DFT results

K3TaSe3Te (space group #36); HSE06 hybrid DFT; computed smallest direct gap: 2.565 eV
urea (CH4N2O) (space group #113); r2SCAN meta-GGA; computed smallest direct gap: 5.656 eV; vs observed: optical gap 6.18 eV (optical data)
C2H6Zn (space group #14); DFT-LDA; computed smallest direct gap: 4.389 eV
lead carbonate (space group #59); HSE06 hybrid DFT; computed smallest direct gap: 4.981 eV; vs observed: PbCO3 (Pnma): band gap 4.4 eV
Kr (space group Im-3m), at 4 GPa; HISS; computed smallest direct gap: 9.610 eV; vs observed: Kr (solid, Fm-3m) at ambient pressure: band gap 11.6 eV (single crystal)
Zn2HgSe3 (space group #1), with the lattice vectors of Zn2HgS3; HSE06 hybrid DFT; computed smallest direct gap: 1.623 eV; hole mass (harmonic mean over directions): 0.552 m_e
P4SeO7 (space group #2), under 4 GPa; r²SCAN+D3(BJ); computed smallest direct gap: 3.540 eV
SrSe2 (space group #15); LDA+SOC (remark: doubtful: differences from other cells or methods may come from unequal k-meshes, smearings or other settings); computed smallest direct gap: 0.296 eV
Ba2Ca2Zn2AsPBi2 (space group #8), with the lattice vectors of Ba2Ca2Cd2AsPBi2; r2SCAN meta-GGA; computed smallest direct gap: 0.494 eV
Na2NiO2 (space group #71), (100) biaxial strain, ε = -1.5%; DFT (PBEsol); computed smallest direct gap: 1.078 eV
θ-Al2O3 (space group C2/m), +3.6% uniaxial strain along [100], other dimensions held; DFT (PBEsol); computed smallest direct gap: 4.480 eV; vs observed: unstrained Al2O3 (α (corundum), R-3c): band gap 9.0 eV (approximate value)
Cu2AlGaSSe3 (space group #1); DFT (PBEsol); computed smallest direct gap: 0.697 eV
CdZn7O8 (space group #156), (11-20) biaxial strain, ε = -2%; HSE06 hybrid DFT; computed smallest direct gap: 1.711 eV; energy relative to the unstrained cell: 5.921 meV/atom; mean in-plane stress, positive in tension: -3.551 GPa
C2N2Se (space group #64), under 2 GPa; HSE06+D3(BJ); computed smallest direct gap: 4.566 eV
Sc3In2Al2N7 (space group #160); HSE06 hybrid DFT; computed smallest direct gap: 2.587 eV
orthorhombic tridymite (silica) (space group #20), +3.6% [001]/[100] shear strain; HSE06 hybrid DFT; computed smallest direct gap: 7.410 eV; energy relative to the unstrained cell: 1.596 meV/atom; shear stress: 0.942 GPa; vs observed: unstrained SiO2 (P42/mnm): optical gap 8.75 eV (single crystal, 290 K, optical absorption threshold)
C4H15B11Br6Pb (space group P-1); r²SCAN+rVV10; computed smallest direct gap: 4.066 eV
C5Cl3MnO5Sn (space group #14); r2SCAN meta-GGA; computed smallest direct gap: 3.890 eV
P4SO6 (space group #14), under 3 GPa; RS-DDH; computed smallest direct gap: 4.933 eV
AcLaTl2Te3Se (space group #12), (001) biaxial strain, ε = +1%; r2SCAN meta-GGA; computed smallest direct gap: 1.878 eV
bismuthinite (Bi2S3) (space group Pnma); r²SCAN+D3(BJ); computed smallest direct gap: 1.681 eV; vs observed: Bi2S3 (Pnma): smallest direct gap 1.7 eV (electrodeposited film)
RbB3S5 (space group #1), with the lattice vectors of KB3S5; rSCAN; computed smallest direct gap: 2.894 eV
Mg2HgS2Te (space group #44); HSE06 hybrid DFT; computed smallest direct gap: 1.904 eV
AuCoO2 (space group #166); r2SCAN meta-GGA; computed smallest direct gap: 1.367 eV